rhombohedral CdInO₄Sc in R3m
functional: SevenNet-l3i5+D3(BJ) (machine-learned potential)
Voigt–Reuss–Hill shear modulus: 35.41 GPa
VRH Young's modulus: 97.84 GPa
elastic modulus C11: 198.3 GPa
elastic modulus C12: 127.0 GPa
elastic modulus C13: 91.74 GPa
elastic modulus C33: 221.6 GPa

orthorhombic Al₄As₃P in Amm2
functional: SevenNet-l3i5 (machine-learned potential)
Voigt–Reuss–Hill shear modulus: 32.78 GPa
VRH Young's modulus: 85.34 GPa

rhombohedral Co₃Fe₂Ni₃ in R3̄m
functional: EAM (force field)
Voigt–Reuss–Hill shear modulus: 36.92 GPa
VRH Young's modulus: 102.5 GPa
elastic modulus C11: 267.6 GPa
elastic modulus C12: 112.9 GPa
elastic modulus C13: 75.38 GPa
elastic modulus C33: 308.0 GPa

SnCSi6 in P-42m
functional: MACE-MPA-0 (machine-learned potential)
Voigt–Reuss–Hill shear modulus: 26.12 GPa
VRH Young's modulus: 70.11 GPa
elastic modulus C11: 106.9 GPa
elastic modulus C12: 71.16 GPa
elastic modulus C13: 58.84 GPa
elastic modulus C33: 84.67 GPa

tetragonal AsIn₄P₂Sb in P4̄2m
functional: DFT-PBEsol
Voigt–Reuss–Hill shear modulus: 25.75 GPa
VRH Young's modulus: 66.97 GPa
elastic modulus C11: 78.33 GPa
elastic modulus C12: 44.62 GPa
elastic modulus C13: 44.39 GPa
elastic modulus C33: 80.02 GPa

cubic perovskite barium ruthenium trioxide in Pm3̄m, at p = 4 GPa
functional: MACE-MPA-0 (machine-learned potential)
Voigt–Reuss–Hill shear modulus: 66.86 GPa
VRH Young's modulus: 178.6 GPa
elastic modulus C11: 250.7 GPa
elastic modulus C12: 145.9 GPa
elastic modulus C44: 78.72 GPa
isotropic Poisson ratio (VRH): 0.335

TiCrC2 in P4/mmm
functional: MACE-MPA-0 (machine-learned potential)
remark: not the ground state
Voigt–Reuss–Hill shear modulus: 156.0 GPa
VRH Young's modulus: 390.9 GPa
elastic modulus C11: 477.3 GPa
elastic modulus C12: 202.1 GPa
elastic modulus C13: 131.8 GPa
elastic modulus C33: 488.1 GPa

hexagonal GaIn₂LuO₆ in P6̄m2
functional: MACE-MPA-0 (machine-learned potential)
Voigt–Reuss–Hill shear modulus: 55.98 GPa
VRH Young's modulus: 149.7 GPa
elastic modulus C11: 237.4 GPa
elastic modulus C12: 153.5 GPa
elastic modulus C13: 96.52 GPa
elastic modulus C33: 223.3 GPa

tetragonal AlCdGaSe₄ in I4̄
functional: SevenNet-0 (machine-learned potential)
Voigt–Reuss–Hill shear modulus: 15.41 GPa
VRH Young's modulus: 39.13 GPa
elastic modulus C11: 39.75 GPa
elastic modulus C12: 19.95 GPa
elastic modulus C13: 23.12 GPa
elastic modulus C33: 43.31 GPa

hexagonal CFHgKO₃ in P6̄m2
functional: PET-OMat-S (machine-learned potential)
Voigt–Reuss–Hill shear modulus: 16.25 GPa
VRH Young's modulus: 44.20 GPa
elastic modulus C11: 77.04 GPa
elastic modulus C12: 45.66 GPa
elastic modulus C13: 35.14 GPa
elastic modulus C33: 86.41 GPa

trigonal CNbTa in P3m1
functional: PET-OMAD-S (machine-learned potential)
Voigt–Reuss–Hill shear modulus: 89.58 GPa
VRH Young's modulus: 235.2 GPa
elastic modulus C11: 384.4 GPa
elastic modulus C12: 109.7 GPa
elastic modulus C13: 132.1 GPa
elastic modulus C33: 371.0 GPa

rhombohedral Bi₂NiO₆Pb in R3
functional: MACE-MPA-0 (machine-learned potential)
Voigt–Reuss–Hill shear modulus: 38.77 GPa
VRH Young's modulus: 102.5 GPa
elastic modulus C11: 180.8 GPa
elastic modulus C12: 114.9 GPa
elastic modulus C13: 56.76 GPa
elastic modulus C33: 105.5 GPa

WMoTe4 in P-6m2
functional: rVV10
Voigt–Reuss–Hill shear modulus: 27.67 GPa
VRH Young's modulus: 67.59 GPa
elastic modulus C11: 117.2 GPa
elastic modulus C12: 28.79 GPa
elastic modulus C13: 14.22 GPa

monoclinic Fe₃Ni₅Pt₂ in C2/m
functional: PET-OMat-S (machine-learned potential)
Voigt–Reuss–Hill shear modulus: 110.7 GPa
VRH Young's modulus: 290.6 GPa
isotropic Poisson ratio (VRH): 0.313
polycrystalline longitudinal sound velocity: 5.794 km s⁻¹
vt (polycrystal): 3.022 km s⁻¹
elastic Debye temperature θD: 443.9 K

orthorhombic O₄SiSn in C222₁
functional: SevenNet-l3i5 (machine-learned potential)
Voigt–Reuss–Hill shear modulus: 15.95 GPa
VRH Young's modulus: 29.33 GPa
maximum zone-centre vibrational frequency of the computational cell: 997.1 cm⁻¹

monoclinic GeIn₂Mg₃O₈ in Cm
functional: SevenNet-0 (machine-learned potential)
Voigt–Reuss–Hill shear modulus: 52.21 GPa
VRH Young's modulus: 138.4 GPa
isotropic Poisson ratio (VRH): 0.326
polycrystalline longitudinal sound velocity: 6.413 km s⁻¹
vt (polycrystal): 3.259 km s⁻¹
elastic Debye temperature θD: 473.1 K

CdS in P63mc, on the lattice of CdSe
functional: PET-OMat-S (machine-learned potential)
Voigt–Reuss–Hill shear modulus: 17.97 GPa
VRH Young's modulus: 44.03 GPa
elastic modulus C11: 52.05 GPa
elastic modulus C12: 16.80 GPa
elastic modulus C13: 11.52 GPa
elastic modulus C33: 56.32 GPa
expt.: unstrained CdS (P63mc): Young's modulus 41 GPa (polycrystal, 298 K), C13 47.9 GPa; unstrained CdS (greenockite, P63mc): C12 54 GPa (single crystal, 298 K); unstrained CdS (hexagonal, P63mc): shear modulus 15 GPa (polycrystal, 293 K), C11 84.32 GPa (single crystal), C33 93.8 GPa (single crystal, constant electric field)

CoCuAl2 in P4/mmm
functional: MACE-MPA-0 (machine-learned potential)
Voigt–Reuss–Hill shear modulus: 70.94 GPa
VRH Young's modulus: 184.9 GPa
elastic modulus C11: 219.6 GPa
elastic modulus C12: 124.4 GPa
elastic modulus C13: 131.0 GPa
elastic modulus C33: 199.1 GPa

rhombohedral AlGaN₂ in R3̄m
functional: DFT-PBEsol
Voigt–Reuss–Hill shear modulus: 177.7 GPa
VRH Young's modulus: 430.2 GPa
elastic modulus C11: 544.3 GPa
elastic modulus C12: 122.1 GPa
elastic modulus C13: 77.41 GPa

trigonal BrCdI in P3m1
functional: optB88-vdW
Voigt–Reuss–Hill shear modulus: 8.92 GPa
VRH Young's modulus: 23.24 GPa
elastic modulus C11: 43.62 GPa
elastic modulus C12: 18.01 GPa
elastic modulus C13: 10.61 GPa

WMoP2As2 in Cm
functional: PET-MAD-S 1.6 (machine-learned potential)
Voigt–Reuss–Hill shear modulus: 105.5 GPa
VRH Young's modulus: 257.0 GPa
isotropic Poisson ratio (VRH): 0.218
polycrystalline longitudinal sound velocity: 5.875 km s⁻¹
vt (polycrystal): 3.528 km s⁻¹
elastic Debye temperature θD: 460.6 K

tetragonal Pb₄SnTe₅ in I4/mmm
functional: GFN1-xTB (tight binding)
Voigt–Reuss–Hill shear modulus: 50.26 GPa
VRH Young's modulus: 128.6 GPa
elastic modulus C11: 169.6 GPa
elastic modulus C12: 140.2 GPa
elastic modulus C13: -17.34 GPa
elastic modulus C33: 324.3 GPa

orthorhombic Al₃As₂P in Imm2
functional: SevenNet-l3i5 (machine-learned potential)
Voigt–Reuss–Hill shear modulus: 33.85 GPa
VRH Young's modulus: 88.19 GPa
isotropic Poisson ratio (VRH): 0.303
Vickers hardness (empirical model): 5.111 GPa
polycrystalline longitudinal sound velocity: 6.091 km s⁻¹
vt (polycrystal): 3.239 km s⁻¹

orthorhombic BaHfNbO₆Sr in Pmmm
functional: MACE-MPA-0 (machine-learned potential)
Voigt–Reuss–Hill shear modulus: 78.50 GPa
VRH Young's modulus: 201.7 GPa
isotropic Poisson ratio (VRH): 0.285
polycrystalline longitudinal sound velocity: 6.154 km s⁻¹
vt (polycrystal): 3.377 km s⁻¹
elastic Debye temperature θD: 461.9 K

wurtzite aluminium arsenide
functional: DFT-r2SCAN
Voigt–Reuss–Hill shear modulus: 43.76 GPa
VRH Young's modulus: 110.1 GPa
elastic modulus C11: 140.2 GPa
elastic modulus C12: 50.95 GPa
elastic modulus C13: 34.76 GPa
expt.: AlAs (F-43m): shear modulus 44 GPa, Young's modulus 116 GPa

rhombohedral Cu₂NiPt in R3̄m
functional: EAM (force field)
Voigt–Reuss–Hill shear modulus: 50.68 GPa
VRH Young's modulus: 136.9 GPa
elastic modulus C11: 246.3 GPa
elastic modulus C12: 125.3 GPa
elastic modulus C13: 94.77 GPa
elastic modulus C33: 252.0 GPa

CsCl-type ruthenium monoaluminide
functional: MACE-MPA-0 (machine-learned potential)
Voigt–Reuss–Hill shear modulus: 120.6 GPa
VRH Young's modulus: 298.6 GPa
elastic modulus C11: 354.8 GPa
elastic modulus C12: 107.8 GPa
elastic modulus C44: 118.7 GPa
isotropic Poisson ratio (VRH): 0.238
expt.: shear modulus 106 GPa (polycrystal, experimental column of Table 8), Young's modulus 267 GPa, Poisson's ratio 0.28 (polycrystal, experimental column of Table 8)

fluorite-type strontium difluoride
functional: BLYP
Voigt–Reuss–Hill shear modulus: 32.44 GPa
VRH Young's modulus: 83.91 GPa
elastic modulus C11: 118.5 GPa
elastic modulus C12: 42.17 GPa
elastic modulus C44: 29.11 GPa
expt.: shear modulus 35 GPa (cubic, polycrystal, 293 K), Young's modulus 89 GPa, C11 125 GPa (single crystal, 298 K, adiabatic), C12 43.05 GPa (fluorite, single crystal, 300 K, ultrasonic), C44 31.28 GPa (fluorite, single crystal, 300 K, ultrasonic)

cubic LiPt₃ in Pm3̄m
functional: PET-OMAD-S (machine-learned potential)
Voigt–Reuss–Hill shear modulus: 101.7 GPa
VRH Young's modulus: 262.1 GPa
elastic modulus C11: 299.7 GPa
elastic modulus C12: 160.5 GPa
elastic modulus C44: 131.0 GPa
isotropic Poisson ratio (VRH): 0.289

Hg2SSe in R3m
functional: PW91
Voigt–Reuss–Hill shear modulus: 12.95 GPa
VRH Young's modulus: 35.89 GPa
elastic modulus C33: 81.47 GPa
elastic modulus C44: 11.93 GPa
vt (polycrystal): 1.326 km s⁻¹
elastic Debye temperature θD: 145.4 K

wurtzite MgO in P63mc, on the lattice of ZnO
functional: PET-OMAD-S (machine-learned potential)
Voigt–Reuss–Hill shear modulus: 49.32 GPa
VRH Young's modulus: 130.5 GPa
elastic modulus C11: 199.8 GPa
elastic modulus C12: 103.2 GPa
elastic modulus C13: 77.65 GPa
elastic modulus C33: 189.8 GPa
expt.: unstrained MgO (cubic, Fm-3m): Young's modulus 320 GPa; unstrained MgO (periclase, Fm-3m): shear modulus 130.8 GPa (single crystal, 298 K, Hill average from single-crystal moduli)

monoclinic AlAs₂Ga₂N in Pm
functional: MACE-MPA-0 (machine-learned potential)
Voigt–Reuss–Hill shear modulus: 32.59 GPa
VRH Young's modulus: 84.83 GPa
isotropic Poisson ratio (VRH): 0.301
Vickers hardness (empirical model): 4.921 GPa
polycrystalline longitudinal sound velocity: 4.858 km s⁻¹
vt (polycrystal): 2.590 km s⁻¹